Within DFT-r2SCAN, O4SiSn (Cmmm, #65) (pressurized to 15 GPa) (remark: without LO-TO splitting) is found to have a highest phonon wavenumber at q = 0 (without LO–TO splitting) of 930 cm-1.
Within r²SCAN+rVV10, Br3IPd2Te2 (Pm, #6) (remark: without LO-TO splitting) is found to have a highest phonon wavenumber at q = 0 (without LO–TO splitting) of 219 cm-1.
Pb3CdSTe3 (Amm2) was studied in PET-OMAD-S (machine-learned potential) (remark: without LO-TO splitting), where its highest phonon wavenumber at q = 0 (without LO–TO splitting) equals 198 cm-1.
CoHf3 (P4/mmm, #123) was studied in DFT-r2SCAN (remark: without LO-TO splitting), where its highest phonon wavenumber at q = 0 (without LO–TO splitting) equals 149 cm-1.
B2Ga2P3Sb (R3m, #160) was studied in MACE-MPA-0 (machine-learned potential) (remark: without LO-TO splitting), where its highest phonon wavenumber at q = 0 (without LO–TO splitting) equals 627 cm-1.
Within MACE-MPA-0 (machine-learned potential), rutile O2Ru (remark: without LO-TO splitting) is found to have a highest phonon wavenumber at q = 0 (without LO–TO splitting) of 571 cm-1. Measurements on O2Ru (P42/mnm) find a highest zone-centre phonon of 716 cm⁻¹ (rutile, single crystal, B2g, highest of Raman-active modes only, Raman scattering).
Within DFT-PBEsol, C2MgO6Sr (R-3, #148) (-2% (0001) biaxial strain) (remark: without LO-TO splitting) is found to have a highest phonon wavenumber at q = 0 (without LO–TO splitting) of 1449 cm-1.
Within DFT-r2SCAN, cubic AlAs (-2% (111) biaxial strain) (remark: without LO-TO splitting) is found to have a highest phonon wavenumber at q = 0 (without LO–TO splitting) of 372 cm-1. As measured, unstrained AlAs (zinc blende, F-43m) has a highest zone-centre phonon of 363 cm⁻¹ (Raman).
Within DFT-PBEsol, AgAuSn (I4mm) (remark: without LO-TO splitting) is found to have a highest phonon wavenumber at q = 0 (without LO–TO splitting) of 150 cm-1.
SnZn4Se5 (I-4) was studied in DFT-HSE06 (remark: without LO-TO splitting), where its highest phonon wavenumber at q = 0 (without LO–TO splitting) equals 206 cm-1.
Within CAM-B3LYP, GeO8Sb2Sr (C2/m, #12) (remark: without LO-TO splitting) is found to have a highest phonon wavenumber at q = 0 (without LO–TO splitting) of 879 cm-1.
Within PET-OMat-S (machine-learned potential), B19′ NiTi (remark: without LO-TO splitting) is found to have a highest phonon wavenumber at q = 0 (without LO–TO splitting) of 239 cm-1.